Q: What does r2SCAN give for monoclinic WCrB8 (P2/m) (1 + 1 superlattice)?
A: The atomic volume is 8.0 Å³/atom.

Task: estimate the rMS-RPBEl result for monoclinic ordered Ba0.5Sr0.5C2 (C2/m) (2 + 2 superlattice).
Answer: electron effective mass m* 0.59 m_e

Q: What does HLE17 give for Sc2TeS (R3m)?
A: The calculated bandgap is 0.00 eV.

Task: estimate the r2SCAN result for tetragonal Pd4Nb (I4/m).
Answer: atomic volume 15.3 Å³/atom

Task: estimate the optPBE-vdW result for hexagonal ordered GaTe0.5S0.5 (P63mc) (remark: doubtful: it includes the strain energy of another functional's geometry).
Answer: heat of formation -0.48 eV/atom

Task: estimate the SCAN+rVV10 result for TiSnSe2S2 (Cm) (1 + 1 superlattice).
Answer: N(E) within ~0.4 eV of E_F 0.230 states/eV per atom

Q: What does r2SCAN give for monoclinic In3AgSbAsSe2 (Pm) (2 + 2 superlattice)?
A: The atomic volume is 30.0 Å³/atom.

Task: estimate the r2SCAN+rVV10 result for trigonal PtNiO4 (P-3m1) (2 + 2 superlattice).
Answer: m_h* (harmonic average over directions) 2.419 m_e

Q: What does mTASK give for U2CuNiP4 (P-4m2) (1 + 1 superlattice)?
A: The N(E) within ~0.4 eV of E_F is 0.806 states/eV per atom, the spin polarization around the Fermi energy is 77.98 % and the largest on-site spin moment is 1.975 μ_B.

Task: estimate the HSE06+D3 result for a sheet of Sb2SSe2 (two layers, turned 180°, Se over S).
Answer: calculated bandgap 0.73 eV

Task: estimate the PET-MAD-S 1.6 (machine-learned potential) result for trigonal AuAgKFrTe2 (P3m1) (1 + 1 superlattice).
Answer: atomic volume 35.0 Å³/atom

Task: estimate the r2SCAN result for hexagonal triiron nitride (P6322) (remark: doubtful).
Answer: heat of formation -0.01 eV/atom

Task: estimate the HSE12 result for NbAs (I41md).
Answer: calculated bandgap 0.00 eV
In experiments on it, the band gap is 0 eV (a metal, no gap).

Task: estimate the HSE06 result for MnSeS (P3m1) (3 + 3 superlattice).
Answer: net magnetization 1.00 Bohr magnetons per atom

Q: What does PBEsol give for FeCo2Pt2Pd3 (I4mm) (1 + 1 superlattice)?
A: The atomic volume is 13.4 Å³/atom.

Task: estimate the mBJ result for cubic SnFeTaLi (F-43m).
Answer: m_h* (harmonic average over directions) 0.895 m_e